DFT results

Zn<sub>4</sub>B<sub>6</sub>O<sub>12</sub>Se (space group I-43m) | HSE06 | calculated band gap: 6.25 eV [experiment: band gap = 4.42 eV (optical)]
LaInO (space group P4/nmm), neutral In vacancy, In-rich | r²SCAN+rVV10 | formation energy: 0.93 eV
AgCuIn<sub>2</sub>Te<sub>2</sub>Se<sub>2</sub> (100) (space group C2) | r²SCAN+rVV10 (remark: perhaps lowered by a distortion) | surface energy: 0.70 J/m²
Pd<sub>2</sub>Al (space group Cmmm) | r2SCAN | formation energy: -0.73 eV per atom
AuScW<sub>2</sub>O<sub>8</sub> (012) (space group P2/c) | r2SCAN | surface energy: 0.34 J/m²
La<sub>3</sub>AgSiS<sub>7</sub> (10-11) (space group P6<sub>3</sub>) | r²SCAN+rVV10 | surface energy: 0.89 J/m²
Hf<sub>2</sub>BN (space group Cmcm), dilute As dopant | r2SCAN | heat of solution of As on N's site: 0.60 eV | heat of solution of As on N's site at saturation: 3.00 eV | change of volume by one atom of As on N's site: 17.1 Å³
La2MgBi2 (space group I4/mmm) | r2SCAN | formation energy: -0.97 eV per atom
Sc<sub>11</sub>Ni<sub>4</sub>Cu<sub>9</sub> (space group Cmmm) | r²SCAN+rVV10 | elongation of the equilibrium shape: 1.01 | flatness of the equilibrium shape: 1.001 | share of the equilibrium shape on its main form of face: 18 % | mean surface energy of the equilibrium shape: 1.66 J/m² | formation energy of a 5 nm particle: -0.075 eV per atom | sphericity of the equilibrium shape: 0.95
La<sub>2</sub>NiIr<sub>2</sub> (space group Cmce) | r2SCAN | net magnetic moment: 0.00 μB per atom
NbRh4In3 (space group I4/mmm) | r2SCAN | volume: 16.3 Å³ per atom
Er<sub>4</sub>BTe<sub>3</sub> (space group Cmmm) | r²SCAN+rVV10 (remark: 4f moments left out) | net magnetic moment: 0.00 μB per atom